Calculated properties

PBE0@PBE run on MoSSe, sheet finished: electron affinity = 3.42 eV
CHGNet 0.3.0 (machine-learned potential) run on HfNiSi2 in Pmn21, +0.5% biaxial strain in the (001) plane finished: energy relative to the unstrained cell = 0.431 meV/atom, mean in-plane stress, positive in tension = 0.879 GPa
HSE06@PBE run on Zn2SSe in P3m1, trigonal, +2% uniaxial strain along [11-20] finished: calculated band gap = 2.31 eV
DFT-LDA run on GaCuO2 in P3m1, trigonal finished: volume = 11.4 Å³ per atom; vs lab value: GaCuO2 (R-3m): volume = 11.32 Å³/atom (diffraction)
rev-vdW-DF2 run on Ge4S2SeTe in Pm, monoclinic finished: calculated smallest direct gap = 0.268 eV
DFT (PBEsol) run on NbSi5C5Sn in Pm, monoclinic finished: mean distance from the Nb site to its 4 nearest neighbours = 2.346 Å
DFT (PBEsol) run on tetragonal perovskite TiBaO3, -0.75% biaxial strain in the (100) plane finished: energy relative to the unstrained cell = 1.134 meV/atom, mean in-plane stress, positive in tension = -1.947 GPa
r2SCAN meta-GGA run on ZnPb6Se7 in R-3m, rhombohedral (remark: doubtful: it includes the strain energy of another functional's geometry) finished: formation energy = -0.62 eV per atom
SevenNet-l3i5 (machine-learned potential) run on CdZn3Se4 in Amm2 finished: formation energy = -0.63 eV per atom
DFT (PBEsol) run on Ge3Si3N8 in Cc, monoclinic, +1% biaxial strain in the (001) plane finished: lattice constant a = 8.093 Å, lattice constant b = 14.01 Å, lattice constant c = 5.742 Å, density = 4.226 g/cm³, mean distance to the nearest neighbour = 1.766 Å, shortest distance from N to its first shell of neighbours = 1.733 Å
GFN1-xTB (tight binding) run on wurtzite SiGe, -1% uniaxial strain along [1-100] finished: lowest optical phonon at the zone centre (negative if imaginary) = 61.74 cm⁻¹
DFT-LDA run on Ga2In2Sb3F3 in R3, rhombohedral finished: formation energy = -0.91 eV per atom
DFT (PBE) run on AgCo in P-6m2, hexagonal finished: density of states within about 0.2 eV of the Fermi level = 0.984 states/eV per atom, mean Fermi velocity = 3.477 10⁵ m/s, spin polarisation near the Fermi level = -69.76 %, largest spin moment on one atom = 1.888 μB
DFT (PBEsol) run on RuTiS4 in Cmmm, at 5 GPa finished: density of states within about 0.2 eV of the Fermi level = 0.611 states/eV per atom
rev-vdW-DF2 run on Mo3WTe8 in Pmm2, orthorhombic finished: formation energy = -0.21 eV per atom
DFT (PBEsol) run on AlGaCu2O4 in P-3m1, trigonal, +3.6% biaxial strain in the (10-10) plane finished: calculated smallest direct gap = 1.675 eV
Tersoff (force field) run on wurtzite SiC, -1% biaxial strain in the (0001) plane finished: energy relative to the unstrained cell = 3.908 meV/atom, mean in-plane stress, positive in tension = -6.158 GPa
DFT (PBEsol) run on Mn2SSe in R-3m, rhombohedral, +3% biaxial strain in the (0001) plane finished: magnetic moment = 0.00 μB per atom
DFT (PBE) run on Li2MnFeO4 in I-4m2, +2% uniaxial strain along [110], other dimensions held finished: mean distance to the nearest neighbour = 2.013 Å, shortest distance from Li to its first shell of neighbours = 2.060 Å, longest distance from Li to its first shell of neighbours = 2.248 Å
DFT (PBEsol) run on InScN2 in P3m1, trigonal, -1.5% biaxial strain in the (0001) plane finished: static dielectric constant = 12.6
DFT (PBEsol) run on SnInAg2 in P4/mmm, tetragonal finished: volume = 20.4 Å³ per atom
DFT (PBEsol) run on Sn2TlIr2 in P-3m1, trigonal finished: volume = 19.9 Å³ per atom
r2SCAN meta-GGA run on MnTiO3 in R3c, +3% biaxial strain in the (0001) plane finished: volume = 11.0 Å³ per atom; vs lab value: unstrained MnTiO3 (R-3): volume = 10.89 Å³/atom (diffraction)
DFT (PBEsol) run on GaIn4AlTe3Se3, sheet, -1.5% biaxial strain in its plane finished: hole mass (harmonic mean over directions) = 0.256 m_e, energy relative to the unstrained cell = 4.215 meV/atom, mean in-plane stress, positive in tension = -1.137 N/m